Simulation summary

tetragonal Ba4BiAsO (I4mm, No. 107)
functional: HSE
computed direct band gap: 1.12 eV

Cd4OS3 (Pmn21)
functional: r²SCAN
computed direct band gap: 1.13 eV

Sr4(CN2)N2 (Pnma)
functional: HSE
computed direct band gap: 2.27 eV
computed E_gap with SO coupling: 2.14 eV

YTa3N6 (P21/m)
functional: GGA-PBEsol
computed direct band gap: 0.46 eV

MgSnAsP (I212121)
functional: HSE
computed direct band gap: 1.72 eV

triclinic MgZnC8O8N12H20Cl4 (P-1, No. 2)
functional: HSE06+D3
computed direct band gap: 6.37 eV
volumetric mass density: 1.94 g/cm³
formation energy ΔE_cp relative to the most competing phases: 23 meV per atom

hexagonal gallium iodate (P6_3, No. 173)
functional: HSE
computed direct band gap: 5.12 eV
volumetric mass density: 5.06 g/cm³
formation energy ΔE_cp relative to the most competing phases: -37 meV per atom
experimental value: band gap = 3.94 eV (powder, optical measurement)

tetragonal cadmium diarsenide (I4_122, No. 98)
functional: r2SCANh
computed direct band gap: 1.60 eV
computed E_gap with SO coupling: 1.07 eV
volumetric mass density: 5.75 g/cm³
formation energy ΔE_cp relative to the most competing phases: -32 meV per atom
experimental value: band gap = 1.0 eV (approximate value, crystalline), density = 5.8 g/cm³ (tetragonal)

trigonal SrGeTeO6 (P312, No. 149)
functional: HSE
computed direct band gap: 5.43 eV
computed E_gap with SO coupling: 5.25 eV
volumetric mass density: 5.25 g/cm³
formation energy ΔE_cp relative to the most competing phases: -64 meV per atom

triclinic CoSb3C8N8H20F24 (P1, No. 1)
functional: HSE
computed direct band gap: 2.63 eV

monoclinic SrGeO2(OH)2 (Cc, No. 9)
functional: HSE
computed direct band gap: 5.84 eV
computed E_gap with SO coupling: 5.79 eV
volumetric mass density: 4.01 g/cm³
formation energy ΔE_cp relative to the most competing phases: -5 meV per atom

AgCuInGaTe4 (I-4)
functional: HSE06+D3
computed direct band gap: 1.27 eV
computed E_gap with SO coupling: 1.03 eV
volumetric mass density: 6.18 g/cm³
formation energy ΔE_cp relative to the most competing phases: 4 meV per atom

trigonal Rb3K(TeO3)2 (P-3m1, No. 164)
functional: HSE
computed direct band gap: 4.89 eV
computed E_gap with SO coupling: 4.72 eV

trigonal Mg5CdS6 (magnesium cadmium sulfide) (P31m, No. 157)
functional: HSE
computed direct band gap: 4.11 eV

tetragonal BaSr2Ca2F10 (barium strontium calcium fluoride) (I4/mmm, No. 139)
functional: HSE
computed direct band gap: 8.68 eV

AgNO3 (R-3c)
functional: HSE
computed direct band gap: 3.88 eV
volumetric mass density: 4.04 g/cm³
formation energy ΔE_cp relative to the most competing phases: -104 meV per atom
experimental value: AgNO3 (Pbca): density = 4.352 g/cm³ (given as specific gravity)

monoclinic HgAu2GeTe2Se2 (C2, No. 5)
functional: HSE
computed direct band gap: 1.70 eV

orthorhombic Bi2Sn2S5 (bismuth tin sulfide) (Pnma, No. 62)
functional: HSE
computed direct band gap: 1.38 eV

rhombohedral RbYS2 (rubidium yttrium sulfide) (R-3m, No. 166)
functional: r²SCAN
computed direct band gap: 3.39 eV

orthorhombic Mg2GeSiN4 (Pmn2_1, No. 31)
functional: HSE
computed direct band gap: 4.00 eV
computed E_gap with SO coupling: 4.00 eV
volumetric mass density: 3.85 g/cm³
formation energy ΔE_cp relative to the most competing phases: 54 meV per atom

orthorhombic SrAg6O4 (strontium silver oxide) (Pnna, No. 52)
functional: HSE
computed direct band gap: 2.00 eV
computed E_gap with SO coupling: 1.96 eV

Bi2SeS2 (R-3m)
functional: HSE06+D3
computed direct band gap: 1.23 eV
computed E_gap with SO coupling: 0.46 eV
volumetric mass density: 7.23 g/cm³
formation energy ΔE_cp relative to the most competing phases: 52 meV per atom

triclinic BiZrO3F (P-1, No. 2)
functional: HSE
computed direct band gap: 4.61 eV

LuAG (LuAG)
functional: HSE
computed direct band gap: 6.66 eV
computed E_gap with SO coupling: 6.62 eV
experimental value: optical gap = 7.28 eV (8 K, host exciton peak), band gap = 7.0 eV (garnet)

cubic ZnMnF6 (zinc manganese fluoride) (Fm-3m, No. 225)
functional: HSE
computed direct band gap: 4.78 eV
volumetric mass density: 3.49 g/cm³
formation energy ΔE_cp relative to the most competing phases: 13 meV per atom

orthorhombic ZnGeAsP (I2_12_12_1, No. 24)
functional: HSE
computed direct band gap: 1.68 eV
computed E_gap with SO coupling: 1.59 eV

monoclinic Bi3SbS6 (P2_1/m, No. 11)
functional: HSE
computed direct band gap: 1.63 eV
computed E_gap with SO coupling: 1.20 eV

cubic LiCaSb (lithium calcium antimonide) (F-43m, No. 216)
functional: HSE
computed direct band gap: 1.98 eV
computed E_gap with SO coupling: 1.05 eV

NaCuSe (P4/nmm)
functional: HSE
computed direct band gap: 1.29 eV

trigonal CaAl2Ge2 (calcium aluminum germanide) (P-3m1, No. 164)
functional: r2SCANh
computed direct band gap: 0.95 eV
computed E_gap with SO coupling: 0.00 eV
volumetric mass density: 3.70 g/cm³
formation energy ΔE_cp relative to the most competing phases: -130 meV per atom

X2-scandium oxyorthosilicate
functional: HSE
computed direct band gap: 6.45 eV
volumetric mass density: 3.50 g/cm³
formation energy ΔE_cp relative to the most competing phases: 15 meV per atom
experimental value: density = 3.49 g/cm³

rhombohedral BiSbTe3 (R3m, No. 160)
functional: HSE
computed direct band gap: 0.64 eV
computed E_gap with SO coupling: 0.06 eV